{"formula": "Ba4ZrSnTi2O12", "sg": "Pmm2", "xc": "rigid-ion Morse (force field)", "remark": "doubtful", "atomic volume [Å³/atom]": 13.6}
{"formula": "HfGeSiN4", "sg": "I212121", "xc": "DFT-PBEsol", "atomic volume [Å³/atom]": 11.1}
{"formula": "GaB3P4", "sg": "P-43m", "xc": "DFT (LDA)", "atomic volume [Å³/atom]": 13.3}
{"formula": "ordered Ga0.25Al0.75N", "sg": "P-43m", "xc": "MACE-MPA-0 (machine-learned potential)", "atomic volume [Å³/atom]": 10.9}
{"formula": "NiPt2Pd3Si3", "sg": "Amm2", "xc": "DFT-PBE", "atomic volume [Å³/atom]": 14.1}
{"formula": "In5GaAl4As2Sb8", "sg": "C2", "xc": "PET-OMAD-S (machine-learned potential)", "atomic volume [Å³/atom]": 30.3}
{"formula": "ordered PbZr0.5Ti0.5O3", "sg": "Pmm2", "xc": "DFT-PBEsol", "atomic volume [Å³/atom]": 13.5}
{"formula": "alpha-Ga2O3", "sg": "R-3c", "xc": "DFT (r2SCAN)", "atomic volume [Å³/atom]": 9.6, "experimental value": "Ga2O3 (C2/m): volume = 10.44 Å³/atom (273 K, diffraction)"}
{"formula": "PdNiGeSi", "sg": "Pmn21", "xc": "MACE-MPA-0 (machine-learned potential)", "atomic volume [Å³/atom]": 14.3}
{"formula": "6H-zinc sulfide", "sg": "P63mc", "xc": "DFT-PBE", "atomic volume [Å³/atom]": 20.2, "experimental value": "ZnS (8-layer polytype, P63mc): volume = 19.71 Å³/atom (diffraction)"}
{"formula": "La4Mn3FeSi4", "sg": "I-42m", "xc": "PET-OMat-S (machine-learned potential)", "atomic volume [Å³/atom]": 20.8}
{"formula": "GeBiSbSe4", "sg": "R3m", "xc": "rev-vdW-DF2", "atomic volume [Å³/atom]": 26.6}
{"formula": "ordered PbBiFeZr0.5Ti0.5O6", "sg": "C2", "xc": "MACE-MPA-0 (machine-learned potential)", "remark": "not the ground state", "atomic volume [Å³/atom]": 14.8}
{"formula": "WTiO4", "sg": "P21/c", "xc": "PET-MAD-S 1.6 (machine-learned potential)", "atomic volume [Å³/atom]": 10.9}
{"formula": "ordered Ta0.5Nb0.5Al3", "sg": "C2/m", "xc": "DFT (r2SCAN)", "atomic volume [Å³/atom]": 15.7}
{"formula": "PtRhCo4Ni2Al8", "sg": "I4/mmm", "xc": "DFT-PBE", "atomic volume [Å³/atom]": 12.4}
{"formula": "3C-SiC", "sg": "F-43m", "xc": "DFT (r2SCAN)", "atomic volume [Å³/atom]": 10.3, "experimental value": "volume = 10.35 Å³/atom (diffraction)"}
{"formula": "Al4As3P", "sg": "P-43m", "xc": "DFT (r2SCAN)", "atomic volume [Å³/atom]": 22.3}
{"formula": "Zr2TaRuO8", "sg": "Imm2", "xc": "SevenNet-0 (machine-learned potential)", "atomic volume [Å³/atom]": 12.5}
{"formula": "ordered Ge1.5Si1.5N4", "sg": "Pm", "xc": "DFT (LDA)", "atomic volume [Å³/atom]": 11.0}
{"formula": "BaSrHfPbO6", "sg": "Pmmm", "xc": "DFT-PBEsol", "atomic volume [Å³/atom]": 14.7}
{"formula": "Ni3Sn4", "sg": "C2/m", "xc": "DFT (LDA)", "atomic volume [Å³/atom]": 17.2, "experimental value": "volume = 17.86 Å³/atom (diffraction)"}
{"formula": "SnP (tin monophosphide)", "sg": "P-3m1", "xc": "DFT-PBE", "atomic volume [Å³/atom]": 26.2}
{"formula": "PtSn4", "sg": "Ccce", "xc": "PET-OMAD-S (machine-learned potential)", "atomic volume [Å³/atom]": 23.4, "experimental value": "volume = 23.39 Å³/atom (diffraction)"}